Within r2SCANh, LiTaS3 in Pnma is found to have a computed smallest direct gap of 0.987 eV.
Within HSE, RbHgTlCl6 in P312 (on the lattice of CsHgTlCl6) is found to have a computed smallest direct gap of 3.376 eV, an elastic constant C11 of 19.79 GPa, an elastic constant C12 of 17.27 GPa, an elastic constant C13 of 4.62 GPa, an elastic constant C33 of 10.02 GPa and an elastic constant C44 of 2.68 GPa.
Mg3TeSe2 in #71 (-1% biaxial strain parallel to (010)) was studied in WC, where its computed smallest direct gap equals 0.951 eV.
AgCuB2Se4 in #82 was studied in LDA, where its computed smallest direct gap equals 1.618 eV.
Y2TeO6 in #121 was studied in HSE12s, where its computed smallest direct gap equals 4.591 eV.
In experiments on HgS (P3221), the band gap is 2.1 eV (red HgS). Within HSE06+D3, α-HgS is found to have a computed smallest direct gap of 2.614 eV and a hole mass (harmonic mean over directions) of 1.198 m_e.
Sr6TeS4Se in #12 was studied in GGA-PBEsol, where its computed smallest direct gap equals 2.330 eV.
C14H16Cl2N2O6 in #2 was studied in optPBE-vdW, where its computed smallest direct gap equals 1.476 eV.
C7H7IN2O in #2 (pressurized to 2 GPa) was studied in rVV10, where its computed smallest direct gap equals 3.397 eV.
LaBiH2I4 in C2/m was studied in rVV10, where its computed smallest direct gap equals 1.850 eV.
Ga5Al3Se7S in P3m1 (at 2 GPa) was studied in rev-vdW-DF2, where its computed smallest direct gap equals 0.825 eV.
AlKTe2 in #84 (+1.5% biaxial strain parallel to (001)) was studied in GW (G0W0 from r2SCAN), where its computed smallest direct gap equals 4.255 eV.
Within DD-r2SCANH, rhombohedral S in R-3 (at 0.5 GPa) is found to have a computed smallest direct gap of 3.909 eV.
Within HSE, CrNiF6 in R-3 (-1% biaxial strain in the (0001) plane) is found to have a computed smallest direct gap of 2.777 eV, a largest spin moment on one atom of 1.815 μB, an energy relative to the unstrained cell of 0.318 meV/atom and a mean in-plane stress, positive in tension of -0.422 GPa.
Sn7SSe5Te in #160 (at the lattice parameters of Pb7SSe5Te) was studied in r²SCAN, where its computed smallest direct gap equals 0.395 eV.
Within HSE, Cu2ScYO4 in #164 (ε_biax = -3.6% in the (0001) plane, all other strains zero) is found to have a computed smallest direct gap of 3.957 eV.
Within B3LYP, Al5InAs3P3 in #156 (uniaxially strained by -1.5% along [11-20]) is found to have a computed smallest direct gap of 2.367 eV.
PbSrCu2Lu2S6 in #38 (uniaxially strained by -1.5% along [100]) was studied in HSE, where its computed smallest direct gap equals 2.704 eV, its hole mass (harmonic mean over directions) equals 1.728 m_e, its energy relative to the unstrained cell equals 1.546 meV/atom and its uniaxial stress, positive in tension equals -1.582 GPa.
BeCu2GeSe4 in I-42m was studied in HSE, where its computed smallest direct gap equals 0.802 eV.
In3GaPAs3 in P3m1 (+1.5% biaxial strain in the (0001) plane) was studied in PBE0, where its computed smallest direct gap equals 1.079 eV.
Within evGW0@r2SCAN, vacancy-ordered double perovskite PtRb2Cl6 (-0.5% biaxial strain parallel to (001)) is found to have a computed smallest direct gap of 4.771 eV.
Within DD-RSH-CAM, C12H12N2Te2 in #2 (uniaxially strained by +1.2% along [001]) is found to have a computed smallest direct gap of 3.134 eV.
Measurements on unstrained AlLiSe2 (Pna21) find a band gap of 3.6 eV (powder, optical band gap). Within r²SCAN, AlLiSe2 in #122 (uniaxially strained by -2.4% along [100]) is found to have a computed smallest direct gap of 3.564 eV.
Within GLLB-SC, HfSr2S4 in #55 is found to have a computed smallest direct gap of 3.007 eV.
LuAgTe2 in #166 was studied in r2SCAN0, where its computed smallest direct gap equals 3.524 eV.
Pb3SeTe2 in #15 was studied in vdW-DF2, where its computed smallest direct gap equals 0.752 eV.
Within HSE, AuLiRb2H6 in #139 is found to have a computed smallest direct gap of 3.877 eV and a hole mass (harmonic mean over directions) of 0.862 m_e.
Al7PAs2Sb4 in #160 (pressurized to 6 GPa) was studied in GW (G0W0 from PBEsol), where its computed smallest direct gap equals 1.328 eV.
HgZnCuBTe4 in #82 was studied in HSE, where its computed smallest direct gap equals 1.107 eV and its hole mass (harmonic mean over directions) equals 0.220 m_e.
Within HISS, IrSBr in #59 is found to have a computed smallest direct gap of 1.992 eV.
As measured, Bi2Se3 (quintuple-layer structure, R-3m) has a band gap of 0.3 eV (ARPES). orthorhombic Bi2Se3 in #62 was studied in GW (G0W0 from r2SCAN), where its computed smallest direct gap equals 1.465 eV.
Within HSE, CuTePSe in #160 (at the lattice parameters of CuTeAsSe) is found to have a computed smallest direct gap of 0.331 eV.